When InGa$_{2}$N$_{3}$ (Cm) is calculated with PBE, the lattice constant a is 5.776 Å, the lattice constant b is 10.02 Å, the lattice constant c is 5.782 Å, the density is 6.237 g/cm³, the mean distance to the nearest neighbour is 1.997 Å and the β of the conventional cell is 109.4 °. When a neutral nitrogen interstitial in V$_{2}$NbN$_{3}$ (P$\bar{6}$m2) (24-atom supercell, elemental reference states) is calculated with LDA (remark: doubtful: it includes the strain energy of another functional's geometry), the defect formation energy is 3.23 eV. We ran PBEsol on a hexagonal close-packed Y(10$\bar{1}$1) slab (8.2 Å thick) and found that its density of states within about 0.2 eV of the Fermi level is 2.215 states/eV per atom. We ran PBEsol on an ordered Sn$_{0.25}$Si$_{0.25}$Ge$_{0.5}$(11$\bar{2}$0) slab (R3m) (hydrogen-terminated film, 4.1 Å thick) and found that its surface energy relative to the bulk and H2 molecules is 0.274 J/m². We ran LDA on a NbP(110) slab (I4$_{1}$md) (10.5 Å thick) and found that its calculated band gap is 0.00 eV. Measurements on bulk NbP (non-centrosymmetric tetragonal, I41md) find a band gap of 0 eV (metallic, no gap). We ran PBE on a (11-20) film of CdSnSb2 (about 7 Å thick (on the ordered crystal's own axes), with As for the outermost Sb) (remark: doubtful: the k-mesh, or the interpolation on it, may be too coarse) and found that its density of states within about 0.2 eV of the Fermi level is 0.483 states/eV per atom. When a TaRu(11$\bar{2}$0) slab (R$\bar{3}$m) (5.8 Å thick) is calculated with PBEsol, the density of states within about 0.2 eV of the Fermi level is 1.214 states/eV per atom. We ran PBEsol on ordered In$_{0.4}$Ga$_{0.2}$Al$_{0.4}$As (Cm) and found that its volume is 24.8 Å³/atom. When a 2D sheet of ZrSnS$_{4}$ (P2/m) (2L) is calculated with PBEsol (remark: doubtful: the gap is so narrow that the bands may be crossed or inverted), the calculated band gap is 0.12 eV. When a (110) slab of hafnon (HfSiO$_{4}$) (4.6 Å thick) is calculated with PBEsol, the ionization energy is 7.75 eV. When SnSi6C7 (R3m) is calculated with MACE-MPA-0 (machine-learned potential), the bulk modulus is 202 GPa. We ran PET-OMAD-S (machine-learned potential) on a 2D sheet of W$_{2}$MoTeS$_{2}$Se$_{3}$ and found that its energy of mixing from W2MoS3Se3 and W2MoTe3Se3 as such sheets is -0.591 meV/atom. We ran PET-OMat-S (machine-learned potential) on Pt2NiPdSi4 (Pm) and found that its energy of formation is -0.58 eV/atom. When the (100) surface of TiNiGeSi (Pmn21) (3.8 Å film) is calculated with r2SCAN, the density of states within about 0.2 eV of the Fermi level is 0.507 states/eV per atom. We ran PBEsol on an orthorhombic NiGe(010) slab (7.0 Å thick) (remark: doubtful: it includes the strain energy of another functional's geometry) and found that its surface energy is 1.67 J/m2. When a ScAg$_{2}$(110) slab (I4/mmm) (7.6 Å thick) is calculated with PBE, the work function is 3.98 eV. When Cd4S3O (P-43m) is calculated with PBE+D3(BJ), the mean electron mass is 0.08 m_e. When an InScNP(11$\bar{2}$0) slab (R3m) (3.8 Å thick) is calculated with PBEsol, the ionization energy is 5.34 eV. We ran PBE on ordered Sn$_{0.5}$Si$_{0.5}$O$_{2}$ (C2) and found that its calculated band gap is 2.47 eV. We ran LDA on a neutral antimony-on-arsenic antisite defect (site 1 of 2) in Mg$_{6}$As$_{2}$BiSb (C2) (30-site supercell) and found that its calculated widest gap near the Fermi level is 0.471 eV and its calculated gap between filled and empty levels is 0.471 eV. When the (100) surface of perovskite MgGeO3 (Pnma) (10.3 Å film) is calculated with PBEsol, the surface energy is 1.47 J/m2. We ran PBE on LuPtIn (P$\bar{6}$2m) and found that its volume is 21.3 Å³/atom. We ran PBEsol on a 2D sheet of GeAsSe and found that its electron affinity is 3.80 eV. When rocksalt ScN is calculated with HSE06, the calculated smallest direct gap is 1.959 eV. In experiments on it, the smallest direct gap is 2.1 eV (rock-salt).